Calculated properties

crystal	symmetry	system	method	remark	static ε_r	experiment
ScAlIn2N4	P2/m, no. 10	+2% biaxial strain in the (001) plane	DFT (PBE)	doubtful	107.7	-
InTaO4	Cmmm, no. 65	-1% biaxial strain in the (100) plane	DFT (PBE)	-	55.7	-
spinel CdGa2O4	Fd-3m, no. 227	+1% biaxial strain in the (001) plane	DFT (PBEsol)	-	11.8	-
ZrO2	Pbcn, no. 60	-	DFT (PBEsol)	-	30.8	ZrO2 (phase not stated): static permittivity = 25 (approximate value)
cubic double perovskite Ba2YNbO6	-	+2% biaxial strain in the (111) plane, other dimensions held	DFT (PBEsol)	-	148.0	unstrained Ba2YNbO6 (Fm-3m): static permittivity = 29 (ceramic, 300 K, at 4.9 GHz)
InAl2PAs2	Imm2	+1.2% biaxial strain in the (010) plane	DFT (PBE)	doubtful	13.1	-
Zn2SiO4-II	-	-	DFT (PBEsol)	-	9.4	Zn2SiO4 (R-3): static permittivity = 6.6 (polycrystal, millimetre-wave dielectric measurement)
SnSiO4	Cmmm, no. 65	+1.5% biaxial strain in the (001) plane, other dimensions held	DFT (PBE)	-	15.0	-
ScGaN2	R-3m, no. 166	-	DFT (PBEsol)	-	45.4	-
hexagonal LaCl3	-	-2.4% biaxial strain in the (0001) plane	DFT (PBE)	-	10.1	unstrained LaCl3 (hexagonal, P63/m): static permittivity = 9.56 (single crystal, along c, 82 K, IR reststrahlen reflection fit)
CuAlSe2	R-3m, no. 166	-	PBE+D3(BJ)	-	10.7	CuAlSe2 (I-42d): static permittivity = 8.28 (in the basal plane, polarised infrared reflectivity)
wurtzite AlN	P63mc	-	DFT-LDA	-	8.5	static permittivity = 8.8 (at 10 GHz)